First-principles data

When MnCo2Al (space group Fm-3m) is calculated with DFT-r2SCAN, the volume is 11.3 Å³ per atom.
We ran r²SCAN+D3(BJ) on Pt3STeSe4 (space group P1, triclinic) and found that its volume is 21.2 Å³ per atom.
When CsAuZnTe2 (space group Cmme, orthorhombic) is calculated with DFT-PBEsol, the volume is 33.4 Å³ per atom.
We ran TM on Mg2SnGeO6 (space group R3, rhombohedral) (remark: doubtful: the cell isn't fully relaxed) and found that its volume is 10.5 Å³ per atom.
We ran PET-MAD-S 1.6 (machine-learned potential) on Pt2ZnB (space group Imma, orthorhombic) and found that its volume is 14.3 Å³ per atom.
We ran DFT-r2SCAN on LaAuO2 (space group R-3m, rhombohedral) ((0001) in-plane biaxial strain of +1.5%) and found that its volume is 19.7 Å³ per atom.
When C40 tantalum digermanide (at 10 gigapascals) is calculated with r²SCAN+SOC, the volume is 15.2 Å³ per atom. Experiment gives TaGe2 (P6222) at ambient pressure a volume of 15.79 Å³/atom (diffraction).
When MnRuBi4 (space group P2/m) is calculated with DFT-PBEsol (remark: not the ground state), the volume is 23.8 Å³ per atom.
We ran HSEsol+SOC on TaCu5 (space group P4/mmm, tetragonal) and found that its volume is 12.6 Å³ per atom.
When WMoIrRu (space group Pmmm, orthorhombic) is calculated with r²SCAN+SOC, the volume is 14.7 Å³ per atom.
When Ca4In (space group I4/m, tetragonal) is calculated with DFT (LDA), the volume is 34.0 Å³ per atom.
When Ti3VC2N2 (space group Cmmm, orthorhombic) is calculated with r²SCAN+SOC, the volume is 9.5 Å³ per atom.
We ran SevenNet-0 (machine-learned potential) on ScSbTe (space group P4/nmm) and found that its volume is 27.9 Å³ per atom.
We ran DFT-HSE06 on HfTiN2S (space group I4mm, tetragonal) ((001) in-plane biaxial strain of +0.5%) and found that its volume is 18.3 Å³ per atom.
We ran BEEF-vdW on NiPtAg2O4 (space group P2/m, monoclinic) (-3% uniaxial strain parallel to [010]) and found that its volume is 13.4 Å³ per atom.
When HfGaAs (space group P4/nmm, tetragonal) is calculated with DFT-PBEsol, the volume is 18.2 Å³ per atom.